half-Heusler ZnLiN
functional: LDA
calculated bandgap energy: 0.97 eV
measured: band gap 1.91 eV (at an unstated temperature)

Ba₃NBi (space group P6₃/mmc, hexagonal), with the lattice vectors of Ba₃NSb
functional: r2SCAN+SOC
calculated minimum direct band gap: 0.764 eV